formula  space group  lab value  method  result
Tl<sub>4</sub>Ta<sub>2</sub>Se<sub>11</sub>  P-1  -  r2SCAN+rVV10  valence-band separation E<sub>v1</sub> − E<sub>v2</sub> 0.01 eV
HgCr2S4  Fd-3m  optical gap = 1.4 eV (spinel, 298 K), optical gap = 1.4 eV (optical absorption edge)  HSE  computed smallest direct band-gap energy E<sub>g</sub>,dir 1.17 eV; computed energy gap including spin-orbit interaction 0.98 eV
Mg<sub>2</sub>PdAu  P4/mmm  -  r²SCAN  product of resistivity and electron mean free path along the least favourable axis 10.1 ×10⁻¹⁶ Ω m²
BaAgAs  P63/mmc  -  r2SCAN+rVV10  computed smallest direct band-gap energy E<sub>g</sub>,dir 0.39 eV
Ca<sub>2</sub>SnTe<sub>3</sub>  P-3m1  -  r2SCAN+rVV10  shear modulus G 26.6 GPa; Young's modulus 66.1 GPa; Poisson's ratio σ 0.24; D<sub>calc</sub> 5.00 g/cc; bulk modulus of elasticity 42.8 GPa; universal anisotropy factor A<sub>U</sub> 1.2
Ti<sub>8</sub>GeSi<sub>7</sub>  P-1  -  r²SCAN  44 component of the elastic stiffness tensor in Voigt notation 113 GPa; 55 component of the elastic stiffness tensor in Voigt notation 131 GPa; 66 component of the elastic stiffness tensor in Voigt notation 95.6 GPa; 14 component of the elastic stiffness tensor in Voigt notation 0.0 GPa; 15 component of the elastic stiffness tensor in Voigt notation 0.0 GPa; 16 component of the elastic stiffness tensor in Voigt notation 22.3 GPa
trirutile zinc tantalate  -  ZnTa2O6 (Pbcn): band gap = 4.36 eV  GW (G0W0@r2SCAN)  computed bandgap energy 4.77 eV
Sc5Cu3  P4/mmm  -  r²SCAN  N(E<sub>F</sub>) 0.78 per eV per atom
Ti<sub>5</sub>VSb<sub>2</sub>  P-4m2  -  r²SCAN  computed bandgap energy 0.00 eV
Ta<sub>5</sub>Mo<sub>4</sub>  P-3m1  -  r²SCAN  formation enthalpy -0.18 eV/atom
Ag<sub>5</sub>TeO<sub>5</sub>  C2/m  -  r²SCAN  real part of the dielectric function at 633 nm 3.4; imaginary relative permittivity (2nk) at 633 nm 3.8
SrCuAu<sub>4</sub>In<sub>2</sub>  R-3m  -  r²SCAN  EFG tensor eigenvalue V<sub>zz</sub> for Sr -0.10 ×10²¹ V/m²; electric field gradient asymmetry η at the strontium nucleus 0.00; magnitude of the Sr quadrupole coupling constant 0.760 MHz; position of the highest-frequency peak in the strontium NQR spectrum 0.127 MHz; EFG tensor eigenvalue V<sub>zz</sub> for Cu 1.22 ×10²¹ V/m²; electric field gradient asymmetry η at the copper nucleus 0.00